Formula & Symmetry & Case & Theory & Remark & Result & measured \\
\hline
As1 Ga1 In5 P5 & No. 156 & +2% biaxial strain in the (11-20) plane & GFN1-xTB (tight binding) & without LO-TO splitting & ω_max(Γ) 346 1/cm & - \\
Ag1 Au1 In4 & No. 10 & on the lattice of AuAgSn4 & r2SCAN & - & density of states within about 0.2 eV of the Fermi energy 0.374 states/eV per atom & - \\
VS & P-6m2 & - & LDA & - & cell volume per atom 12.5 A^3/atom & VS (P63/mmc): volume = 14.21 Å³/atom (diffraction) \\
L12 NbRu3 & No. 221 & -0.8% biaxial strain in the (111) plane & rMS-RPBEl & - & density of states within about 0.2 eV of the Fermi energy 1.035 states/eV per atom; Fermi velocity averaged over the Fermi surface 5.089 10⁵ m/s; total energy per atom referenced to zero strain 3.864 meV/atom; average in-plane stress (σxx + σyy)/2 (tensile > 0) -5.070 GPa & - \\
chalcopyrite ZnGeSb2 & - & - & HSE06 & without LO-TO splitting & ω_max(Γ) 233 1/cm & - \\
Ti1 W2 & No. 227 & - & PBEsol+DMFT & - & max. long-lived d moment (PM state) 0.000 Bohr magnetons; maximum equal-time d-shell moment 1.592 Bohr magnetons; quasiparticle mass enhancement 1/Z 1.065 & - \\
N2 Nb1 Ti1 Zr2 & No. 38 & on the lattice of HfZr2TiN2 & LDA & - & density of states within about 0.2 eV of the Fermi energy 0.482 states/eV per atom & - \\
Ag1 In1 S1 Se1 & No. 6 & - & PET-OMat-S (machine-learned potential) & - & enthalpy of formation -0.37 eV per atom & - \\
Cd1 Pb2 Se2 Te1 & No. 164 & - & PET-MAD-S 1.6 (machine-learned potential) & without LO-TO splitting & ω_max(Γ) 147 1/cm & - \\
K4SiCN4 & C2/m & - & PBEsol & - & cell volume per atom 19.6 A^3/atom & - \\
TaFePtPd & I-4m2 & - & mBEEF & - & density of states within about 0.2 eV of the Fermi energy 0.562 states/eV per atom; Fermi velocity averaged over the Fermi surface 3.430 10⁵ m/s; degree of spin polarisation around EF -46.47 %; maximum site-projected spin moment 2.405 Bohr magnetons & - \\
Ni1 V5 & No. 10 & +0.5% biaxial strain in the (001) plane & PBEsol & doubtful: it relaxed to a cell whose proportions differ from the given one's by over 8% & frequency of the lowest Γ-point optical mode (negative values denote imaginary frequencies) 143.7 1/cm & - \\